{"formula": "gamma′-Fe₄N", "sg": "Pm3̄m, No. 221", "xc": "PBE", "spin magnetic moment of Fe [Bohr magnetons]": 2.99, "observed": "ordered moment = 2 μB (for Fe, face-centre site next to N, approximate)"}
{"formula": "cubic CsPbCl₃", "sg": "Pm3̄m, No. 221", "xc": "HSE06, corrected for spin-orbit coupling", "theoretical bandgap energy [eV]": 1.6}
{"formula": "MnNi", "sg": "P4/mmm, No. 123", "xc": "vdW-DF2", "atomic volume [Å³/atom]": 13, "observed": "volume = 11.89 Å³/atom (diffraction)"}
{"formula": "Rb3Sb2Br9", "sg": "P-3m1", "case": "on the r2SCAN+rVV10 structure", "xc": "r2SCANh", "theoretical bandgap energy [eV]": 2.4, "observed": "optical gap = 2.48 eV"}
{"formula": "ω-WB₂", "xc": "HSE06+D3", "atomic volume [Å³/atom]": 9, "observed": "volume = 8.91 Å³/atom (diffraction)"}
{"formula": "TlBiS₂", "sg": "R3̄m, No. 166", "xc": "PBE", "theoretical bandgap energy [eV]": 0.5, "observed": "band gap = 0.4 eV"}
{"formula": "MgB₄", "sg": "Pnma, No. 62", "xc": "optB88-vdW", "cell parameter a [Å]": 5.511, "unit cell dimension b [Å]": 4.393, "unit-cell edge length c [Å]": 7.381, "observed": "a = 5.464, b = 4.428, c = 7.472 Å (diffraction, on the paper's own axes)"}
{"formula": "calcite-type GaBO3", "sg": "R-3c", "xc": "revPBE+D3", "formation energy per atom [eV/atom]": -2.1}
{"formula": "tetragonal BaMoO₄", "xc": "r2SCANh", "cell parameter a [Å]": 5.608, "unit-cell edge length c [Å]": 12.728, "observed": "a = 5.585, c = 12.829 Å (298 K, diffraction)"}
{"formula": "cubic Sc2O3", "sg": "Ia-3", "xc": "revPBE", "static ε_r": 19, "observed": "static permittivity = 14.5"}
{"formula": "skutterudite CeRu₄Sb₁₂", "xc": "rVV10", "K_0 [GPa]": 87, "observed": "bulk modulus = 96.6 GPa (filled skutterudite, single crystal, 4.2 K, ultrasonic phase comparison)"}
{"formula": "rock-salt TmTe", "sg": "Fm-3m", "case": "4f electrons in the valence", "xc": "PBEsol+U", "C33 [GPa]": 107, "C44 [GPa]": 19.5, "C66 [GPa]": 19.5, "observed": "C44 = 18.6 GPa (single crystal, 300 K)"}
{"formula": "scacchite (MnCl₂)", "xc": "r2SCAN+D4", "remark": "in its own antiferromagnetic order", "total magnetic moment per atom [μB/atom]": 0.0}
{"formula": "IrSn₂", "sg": "Fm3̄m, No. 225", "xc": "AM05", "formation energy per atom [eV/atom]": -0.3}
{"formula": "Heusler Ni₂TiIn", "xc": "RPBE", "spin magnetic moment of Ni [Bohr magnetons]": 0.00, "spin magnetic moment of Ti [Bohr magnetons]": 0.00}
{"formula": "Rb₂In₂(Te₄O₁₀)(TeO₃)₂", "sg": "P1̄, No. 2", "case": "geometry: r2SCAN", "xc": "HSE06", "theoretical bandgap energy [eV]": 4.3}